Simulation summary

r²SCAN run on Si3CSn2 (space group Imm2) finished: lattice parameter a = 3.805 angstrom, lattice constant b = 3.913 angstrom, lattice constant c = 16.65 angstrom, density = 4.470 g/cm³, mean nearest-neighbour distance = 2.316 angstrom, min. C–1NN distance = 2.109 angstrom
r²SCAN run on CsKCa2Sb2 (space group P4mm) finished: lattice parameter a = 5.402 angstrom, lattice constant c = 8.559 angstrom, density = 3.296 g/cm³, mean nearest-neighbour distance = 3.371 angstrom, avg. distance from K to its 14 NNs = 4.230 angstrom
r²SCAN run on beta-lead(IV) oxide (space group P42/mnm) finished: lattice parameter a = 4.985 angstrom, lattice constant c = 3.405 angstrom, density = 9.387 g/cm³, mean nearest-neighbour distance = 2.166 angstrom; vs observed: a = 4.95, c = 3.38 Å (rutile), density = 9.42 g/cm³ (plattnerite, natural mineral)
r²SCAN run on InMoO4F (space group C2/m) finished: lattice parameter a = 9.127 angstrom, lattice constant b = 7.111 angstrom, density = 4.089 g/cm³, mean nearest-neighbour distance = 1.858 angstrom, conventional unit-cell parameter β = 118.0 °, min. F–1NN distance = 2.102 angstrom
r²SCAN run on CuAuSn (space group I4/mmm), +4.5% uniaxial strain along [110] finished: lattice parameter a = 4.192 angstrom, lattice constant c = 12.57 angstrom, density = 11.42 g/cm³, mean nearest-neighbour distance = 2.683 angstrom, min. Au–1NN distance = 2.654 angstrom, d_max from Au to its first coordination shell = 3.058 angstrom
rVV10 run on CdSbI (space group P21/m) finished: lattice parameter a = 5.016 angstrom, lattice constant b = 4.394 angstrom, lattice constant c = 10.99 angstrom, density = 5.081 g/cm³, mean nearest-neighbour distance = 2.857 angstrom, conventional unit-cell parameter β = 103.0 °
r²SCAN run on chalcopyrite magnesium silicon diphosphide, pressurized to 1.5 GPa finished: lattice parameter a = 5.690 angstrom, lattice constant c = 10.08 angstrom, density = 2.327 g/cm³, mean nearest-neighbour distance = 2.310 angstrom, min. Mg–1NN distance = 2.525 angstrom, d_max from Mg to its first coordination shell = 2.525 angstrom; vs observed: MgSiP2 (chalcopyrite, I-42d) at ambient pressure: a = 5.72, c = 10.12 Å (298 K), density = 2.29 g/cm³ (from lattice constants)
r²SCAN run on Ba2GeSe4 (space group Ama2), ε_biax = -0.8% in the (001) plane finished: lattice parameter a = 10.63 angstrom, lattice constant b = 10.98 angstrom, lattice constant c = 7.817 angstrom, density = 4.828 g/cm³, mean nearest-neighbour distance = 2.593 angstrom, min. Ba–1NN distance = 3.138 angstrom
GGA-PBEsol run on CuSn4 (space group Ccce), uniaxial strain ∥ [010]: +2% finished: lattice parameter a = 6.272 angstrom, lattice constant b = 12.05 angstrom, lattice constant c = 6.256 angstrom, density = 7.561 g/cm³, mean nearest-neighbour distance = 2.764 angstrom, min. Cu–1NN distance = 2.764 angstrom
HSE run on BaSrAgBi (space group F-43m), ε_biax = +1.5% in the (111) plane finished: lattice parameter a = 8.317 angstrom, density = 6.257 g/cm³, mean nearest-neighbour distance = 3.532 angstrom, min. Ag–1NN distance = 3.516 angstrom, d_max from Ag to its first coordination shell = 3.630 angstrom, out-of-plane strain normal to (111) = -0.992 %
r²SCAN run on YNbSi (space group P4/nmm) finished: lattice parameter a = 4.013 angstrom, lattice constant c = 7.754 angstrom, density = 5.581 g/cm³, mean nearest-neighbour distance = 2.811 angstrom
r²SCAN run on CaCo2SiSb (space group I4mm), ε_biax = +2.4% in the (001) plane finished: lattice parameter a = 4.070 angstrom, lattice constant c = 10.51 angstrom, density = 5.872 g/cm³, mean nearest-neighbour distance = 2.478 angstrom, min. Sb–1NN distance = 2.494 angstrom, d_max from Sb to its first coordination shell = 2.494 angstrom
HSE run on Cd4HgS4Te (space group Imm2), ε_biax = +2% in the (001) plane finished: lattice parameter a = 4.361 angstrom, lattice constant b = 4.361 angstrom, lattice constant c = 29.05 angstrom, density = 5.447 g/cm³, mean nearest-neighbour distance = 2.599 angstrom, min. S–1NN distance = 2.571 angstrom
GGA-PBEsol run on ordered Sc0.5In0.5N (space group Cmmm) finished: lattice parameter a = 4.592 angstrom, lattice constant b = 13.64 angstrom, lattice constant c = 4.571 angstrom, density = 6.536 g/cm³, mean nearest-neighbour distance = 2.240 angstrom
r²SCAN run on Co2PdPt (space group P4/mmm) finished: lattice parameter a = 2.684 angstrom, lattice constant c = 3.704 angstrom, density = 13.05 g/cm³, mean nearest-neighbour distance = 2.652 angstrom, avg. distance from Pt to its 12 NNs = 2.663 angstrom, avg. distance from Pd to its 12 NNs = 2.663 angstrom
r²SCAN run on Cu2GeTe3 (copper germanium telluride) (space group Imm2), uniaxial strain ∥ [001]: -0.75% finished: lattice parameter a = 4.304 angstrom, lattice constant b = 12.67 angstrom, lattice constant c = 5.887 angstrom, density = 6.024 g/cm³, mean nearest-neighbour distance = 2.565 angstrom, min. Ge–1NN distance = 2.614 angstrom; vs observed: Cu2GeTe3 (Imm2): a = 4.212 Å (X-ray powder diffraction, on the paper's own axes); unstrained Cu2GeTe3 (phase not stated): density = 6.13 g/cm³ (300 K)
r²SCAN run on ordered ZnSe0.5Te0.5 (space group P3m1), pressurized to 0.5 GPa finished: lattice parameter a = 4.150 angstrom, lattice constant c = 20.44 angstrom, density = 5.511 g/cm³, mean nearest-neighbour distance = 2.516 angstrom
r²SCAN run on B2 TiRu (space group Pm-3m), -3% uniaxial strain along [111] finished: lattice parameter a = 3.057 angstrom, density = 8.666 g/cm³, mean nearest-neighbour distance = 2.576 angstrom, min. Ti–1NN distance = 2.576 angstrom, d_max from Ti to its first coordination shell = 2.671 angstrom, mean strain normal to the load axis = 1.012 %; vs observed: unstrained TiRu (CsCl type, Pm-3m): a = 3.06 Å
r²SCAN run on CoGaGe (space group F-43m) finished: lattice parameter a = 5.586 angstrom, density = 7.672 g/cm³, mean nearest-neighbour distance = 2.419 angstrom
r²SCAN run on Mg2PN3 (space group Cmc21) finished: lattice parameter a = 9.712 angstrom, lattice constant b = 5.645 angstrom, lattice constant c = 4.692 angstrom, density = 3.140 g/cm³, mean nearest-neighbour distance = 1.777 angstrom; vs observed: a = 9.759, b = 5.635, c = 4.743 Å (diffraction, on the paper's own axes)
r²SCAN run on 15R-ZnS (space group R3m), +1.6% biaxial strain in the (0001) plane finished: lattice parameter a = 3.868 angstrom, lattice constant c = 46.37 angstrom, density = 4.040 g/cm³, mean nearest-neighbour distance = 2.342 angstrom, min. S–1NN distance = 2.339 angstrom, d_max from S to its first coordination shell = 2.356 angstrom; vs observed: unstrained ZnS (15R, R3m): a = 3.82, c = 46.8 Å (hexagonal axes); unstrained ZnS (phase not stated): density = 4.08 g/cm³ (CVD)
r²SCAN run on NaCl-type scandium monoselenide finished: lattice parameter a = 5.460 angstrom, density = 5.057 g/cm³, mean nearest-neighbour distance = 2.730 angstrom, min. Sc–1NN distance = 2.730 angstrom, d_max from Sc to its first coordination shell = 2.730 angstrom; vs observed: a = 5.398 Å (NaCl type, 298 K)
HSE run on AgAlS2 (silver aluminum disulfide) (space group P3m1), ε_biax = -0.8% in the (11-20) plane finished: lattice parameter a = 3.501 angstrom, lattice constant c = 6.799 angstrom, density = 4.545 g/cm³, mean nearest-neighbour distance = 2.394 angstrom, min. Al–1NN distance = 2.362 angstrom, d_max from Al to its first coordination shell = 2.466 angstrom; vs observed: unstrained AgAlS2 (chalcopyrite, I-42d): density = 3.94 g/cm³; unstrained AgAlS2 (P3m1): a = 3.5, c = 6.84 Å (diffraction)
r²SCAN run on AcAgOSe (space group P4/nmm), +1.5% biaxial strain in the (110) plane finished: lattice parameter a = 4.251 angstrom, lattice constant c = 9.650 angstrom, density = 8.187 g/cm³, mean nearest-neighbour distance = 2.635 angstrom, min. Ag–1NN distance = 2.788 angstrom, d_max from Ag to its first coordination shell = 3.045 angstrom